First-principles data

[HISS] YZr3Al8 [R3m], Sc substituting for Zr (next to 12 Al and 4 Zr), 1 in 12: density of states within about 0.4 eV of the Fermi energy = 0.292 states/eV per atom
[DFT-r2SCAN] Al8Mo2TaTi [Imm2, No. 44], neutral aluminum-site vacancy (VAl) (next to 6 Al, 3 Mo, 1 Ta and 2 Ti), 36-atom host supercell: density of states within about 0.4 eV of the Fermi energy = 0.531 states/eV per atom
[DFT-PBEsol] Zr3Co8Ni [Cm] (remark: doubtful: it relaxed to a cell whose proportions differ from the given one's by over 8%): density of states within about 0.4 eV of the Fermi energy = 1.374 states/eV per atom, spin polarisation of the electronic states near the Fermi level = -38.18 %, largest on-site spin moment = 1.017 Bohr magnetons
[DFT-PBEsol] L12 MnNi3 [Pm-3m]: density of states within about 0.4 eV of the Fermi energy = 1.114 states/eV per atom, spin polarisation of the electronic states near the Fermi level = 18.79 %, largest on-site spin moment = 3.050 Bohr magnetons; vs experiment: ordered moment = 3.5 μB (for Mn, neutron diffraction)
[mBEEF] ordered Sn0.75Ge0.25Te [Amm2, No. 38]: density of states within about 0.4 eV of the Fermi energy = 0.260 states/eV per atom
[WC] CuHfPd [P4/mmm, No. 123]: density of states within about 0.4 eV of the Fermi energy = 0.457 states/eV per atom
[BEEF-vdW] RuV11 [C2/m, No. 12], tantalum substituting for vanadium (Ta_V) (site 3 of 5), 1 out of 22: density of states within about 0.4 eV of the Fermi energy = 1.322 states/eV per atom
[GAM] CuMo3 [Pm-3n, No. 223]: density of states within about 0.4 eV of the Fermi energy = 0.936 states/eV per atom, modulus of rigidity (Hill average) = 105.6 GPa, Hill Young's modulus E_H = 273.7 GPa, elastic stiffness constant C11 = 444.0 GPa, elastic stiffness constant C12 = 113.4 GPa, elastic stiffness constant C44 = 77.63 GPa
[DFT-HSE06] Mg2Pd3Cu3 [Pmmm], Zn substituting for Cu (next to 4 Cu, 4 Mg and 4 Pd), 1 in 12: density of states within about 0.4 eV of the Fermi energy = 0.181 states/eV per atom
[HISS] LaRh6In5 [Cmmm], neutral Rh vacancy (14-fold site), 36-atom cell: density of states within about 0.4 eV of the Fermi energy = 0.278 states/eV per atom
[DFT-PBEsol] Mo2N3Zr [P63/mcm, No. 193], neutral nitrogen-site vacancy (VN), 36-atom host supercell: density of states within about 0.4 eV of the Fermi energy = 0.456 states/eV per atom
[DFT-r2SCAN] SnSi5 [Cmc21]: density of states within about 0.4 eV of the Fermi energy = 0.046 states/eV per atom
[DFT-r2SCAN] Au4HfMg3 [P4/mmm, No. 123], silver substituting for magnesium (AgMg) (site 1 of 2), 1 out of 12: density of states within about 0.4 eV of the Fermi energy = 0.438 states/eV per atom
[DFT-r2SCAN] Ag2CuSbS4 [I-42m], I substituting for S, 1 in 16: density of states within about 0.4 eV of the Fermi energy = 0.307 states/eV per atom
[DFT-r2SCAN] CuGeNi6 [P-6m2, No. 187]: density of states within about 0.4 eV of the Fermi energy = 0.943 states/eV per atom, spin polarisation of the electronic states near the Fermi level = -52.70 %, largest on-site spin moment = 0.418 Bohr magnetons
[DFT-PBEsol] AgPt2Y5 [I4/mcm, No. 140] (remark: doubtful: it relaxed to a cell whose proportions differ from the given one's by over 8%): density of states within about 0.4 eV of the Fermi energy = 1.031 states/eV per atom